Calculated properties

* calcium manganese fluoride (CaMnF6) in R-3, uniaxial [0001] strain of -3%: SevenNet-l3i5 (machine-learned potential) volume per atom 16.5 Å³/atom
* manganese zinc silicide (MnZnSi) in I4/mmm: optB86b-vdW volume per atom 13.5 Å³/atom
* LiNbO3-type MgO3Ti, (10-10) biaxial strain, ε = +2%: r2SCAN meta-GGA volume per atom 10.5 Å³/atom [experiment: unstrained MgO3Ti (R-3): volume = 10.26 Å³/atom (diffraction)]
* BiLaNa2S2Se2 in P2/m: DFT (PBEsol) volume per atom 25.7 Å³/atom
* yttrium scandium aluminum nitride (YSc2AlN4) in R-3m, (10-10) biaxial strain, ε = +0.8%: HSE06 hybrid DFT volume per atom 11.4 Å³/atom
* TaPd5 in Cmmm, +0.8% biaxial strain in the (010) plane: HSE12s+SOC volume per atom 15.2 Å³/atom
* platinum nickel oxide (PtNi3O6) in R3, (0001) biaxial strain, ε = +1%: r2SCAN meta-GGA volume per atom 9.8 Å³/atom
* TaNb2Se6H3 in Cm: DFT-LDA volume per atom 15.8 Å³/atom
* BeCN2 in I-4m2, at 5 GPa: TPSS volume per atom 9.2 Å³/atom
* magnesium zinc selenide (Mg4ZnSe5) in R3m, uniaxial [1-100] strain of +3%: DFT (PBEsol) volume per atom 25.6 Å³/atom
* dysprosium cobalt silicide (DyCoSi) in P4/nmm: PET-OMat-S (machine-learned potential) volume per atom 17.3 Å³/atom [experiment: DyCoSi (Pnma): volume = 16.86 Å³/atom (diffraction)]
* C4CuK3N4 in R3c: r2SCAN+D3(BJ)-ATM volume per atom 18.6 Å³/atom